HISS gives ZrNbGe2Sb2 in P4mm an average DOS within approximately ±0.2 eV of the Fermi level of 0.213 states/eV per atom.
PBEsol gives Ru2CaGeAs in #107 (+1% (100) biaxial strain, out-of-plane dimension fixed) an average DOS within approximately ±0.2 eV of the Fermi level of 0.551 states/eV per atom, a strain energy per atom of 2.858 meV per atom and an average in-plane stress (tensile positive) of 2.534 GPa.
r2SCAN predicts that Ni5Pt in #65 has an average DOS within approximately ±0.2 eV of the Fermi level of 1.246 states/eV per atom, an electron spin polarization in an energy window around EF of -74.47 % and a maximum spin magnetic moment on a single atom of 0.854 μB.
LDA gives In2Ti6O in #123 an average DOS within approximately ±0.2 eV of the Fermi level of 1.228 states/eV per atom.
LDA predicts that rhombohedral Sb in R-3m (+1% biaxial strain in the (11-20) plane, other dimensions held) (remark: doubtful: the k-mesh, or the interpolation on it, may be too coarse) has an average DOS within approximately ±0.2 eV of the Fermi level of 0.075 states/eV per atom.
rev-vdW-DF2 gives Mn2Co3Al in Cmmm an average DOS within approximately ±0.2 eV of the Fermi level of 0.477 states/eV per atom, an electron spin polarization in an energy window around EF of 84.32 % and a maximum spin magnetic moment on a single atom of 2.673 μB.
HISS predicts that IrNiSi2 in Pmn21 has an average DOS within approximately ±0.2 eV of the Fermi level of 0.105 states/eV per atom.
OFR2 predicts that TaTiGe2Si2 in C2 has an average DOS within approximately ±0.2 eV of the Fermi level of 0.306 states/eV per atom.
LDA predicts that C54 TiGe2 in Fddd (-1% biaxial strain in the (100) plane) has an average DOS within approximately ±0.2 eV of the Fermi level of 0.335 states/eV per atom, a strain energy per atom of 3.222 meV per atom and an average in-plane stress (tensile positive) of -3.427 GPa.
HSE06 predicts that CdCaGe in #129 has an average DOS within approximately ±0.2 eV of the Fermi level of 0.134 states/eV per atom, a Hill shear modulus of 32.10 GPa, a Young's modulus (Voigt–Reuss–Hill average) of 79.69 GPa, an elastic stiffness c11 of 101.8 GPa, an elastic stiffness c12 of 20.33 GPa and an elastic stiffness c13 of 30.27 GPa.
N12 predicts that CuLaSb in #194 has an average DOS within approximately ±0.2 eV of the Fermi level of 0.902 states/eV per atom.
r2SCAN predicts that Ni2W in #71 (+2% (001) biaxial strain, out-of-plane dimension fixed) has an average DOS within approximately ±0.2 eV of the Fermi level of 0.587 states/eV per atom, a mean magnitude of the group velocity on the Fermi surface of 4.321 10⁵ m/s, a strain energy per atom of 18.55 meV per atom and an average in-plane stress (tensile positive) of 11.65 GPa.
Measurements on unstrained AlCo2Ta (Fm-3m) find an ordered moment of 0.75 μB (for Co). mBEEF predicts that L21 AlCo2Ta ([110] axis strained uniaxially by -1.5%) has an average DOS within approximately ±0.2 eV of the Fermi level of 0.205 states/eV per atom, a mean magnitude of the group velocity on the Fermi surface of 4.921 10⁵ m/s, an electron spin polarization in an energy window around EF of 100 %, a maximum spin magnetic moment on a single atom of 1.144 μB, a strain energy per atom of 2.756 meV per atom and a uniaxial stress (tension positive) of -4.828 GPa.
r2SCAN predicts that SnCoSi in #216 has an average DOS within approximately ±0.2 eV of the Fermi level of 0.418 states/eV per atom, a mean magnitude of the group velocity on the Fermi surface of 6.921 10⁵ m/s, a direction-averaged Drude plasma frequency of 5.806 eV and a bulk resistivity × MFP, directional mean of 10.56 10⁻¹⁶ Ω m².
rMS-RPBEl predicts that In3Ti in #139 has an average DOS within approximately ±0.2 eV of the Fermi level of 0.498 states/eV per atom and a mean magnitude of the group velocity on the Fermi surface of 4.631 10⁵ m/s.
optPBE-vdW gives Ru2MoZr3Si3 in #38 an average DOS within approximately ±0.2 eV of the Fermi level of 0.371 states/eV per atom.